Crystal, Symmetry, System, measured, Theory, Remark, Result
BeO, #176, at 3 GPa, "BeO (wurtzite, P63mc) at ambient pressure: band gap = 10.6 eV", DFT (PBEsol), -, calculated smallest direct gap 6.534 eV
PdInNiSn2, #156, constrained to the PdAuNiSn2 lattice, -, rMS-RPBEl, -, calculated band gap 0.00 eV
PtTe, R-3m, -2.4% uniaxial strain along [1-100], "PtTe (R-3m): highest zone-centre phonon = 185.1 cm⁻¹ (film, Raman)", rev-vdW-DF2, without LO-TO splitting, highest zone-center phonon 173 cm-1
Sc2Si, P63/mmc, -, -, HSE12+SOC, -, density of states within about 0.2 eV of the Fermi level 0.794 states/eV per atom
CdHg2ZnS4, #38, -, -, DFT (PBEsol), doubtful: the gap is so narrow that the bands may be inverted, electron effective mass 0.05 m_e
Ag2Al2Se3Te, #5, "(001) biaxial strain, ε = -1%", -, r2SCAN meta-GGA, -, longest distance from Al to its first shell of neighbours 2.606 Å; strain normal to the (001) plane 1.126 %
Cs2TlCl5, I4mm, -, -, r2SCAN+D4, -, static dielectric constant 6.2
KBa2BiO, #123, -, -, MACE-MPA-0 (machine-learned potential), without LO-TO splitting, highest zone-center phonon 223 cm-1
BeZn2CdSeTe3, #6, -, -, r2SCAN meta-GGA, without LO-TO splitting, highest zone-center phonon 458 cm-1
Hf2Pd3Ag, #99, +0.5% [001] uniaxial strain, -, HSE06 hybrid DFT, without LO-TO splitting, highest zone-center phonon 185 cm-1
PbGe7, #115, -, -, GFN1-xTB (tight binding), -, bulk modulus 64 GPa
NaLiGa2Se4, #82, -, -, DD-RSH-CAM, -, calculated band gap 3.67 eV
MgNbCuNi, #216, -, -, WC, -, density of states within about 0.2 eV of the Fermi level 0.469 states/eV per atom; mean Fermi velocity 2.754 10⁵ m/s
BaCoF6, #166, -, -, DFT (PBEsol), doubtful, shear modulus (Hill average) 23.38 GPa; Young's modulus (Hill average) 61.69 GPa; elastic constant C11 87.20 GPa; elastic constant C12 41.52 GPa; elastic constant C13 33.09 GPa; elastic constant C33 126.3 GPa
Cs2RuClBr5, #107, -, -, PET-OMat-S (machine-learned potential), -, bulk modulus 8 GPa
CrCoSe2, #162, -, -, BLYP, -, density of states within about 0.4 eV of the Fermi level 0.716 states/eV per atom; spin polarisation near the Fermi level 6.00 %; largest spin moment on one atom 3.274 μB
γ'-MoC, P63/mmc, -, -, PBEsol+DMFT, -, largest lasting moment of a d shell in the paramagnet 0.099 μB; largest instantaneous moment of a d shell 1.731 μB; mass enhancement of the quasiparticles 1.107
V3Mo3Al2C4, #164, constrained to the Ta3Mo3Al2C4 lattice, -, r2SCAN+SOC, -, calculated band gap 0.00 eV
CsKSe, #166, -, -, rMS-RPBEl, -, calculated smallest direct gap 2.612 eV
HfZrO4, #59, shear strain of +2.25% between the [010] and [100] directions, -, TASK, -, calculated band gap 5.40 eV
Pd8TeS, #81, "(001) biaxial strain, ε = -1.6%", -, r2SCAN meta-GGA, -, lowest optical phonon at the zone centre (negative if imaginary) 61.30 cm⁻¹
InO, #139, -, -, GAM, -, volume 19.5 Å³/atom
Cs2K2Cu3Ag, #25, -, -, r2SCAN+SOC, -, formation energy 0.31 eV/atom
Sn3Ge4C, #156, +2% [0001] uniaxial strain, -, r2SCAN meta-GGA, doubtful, density of states within about 0.2 eV of the Fermi level 0.113 states/eV per atom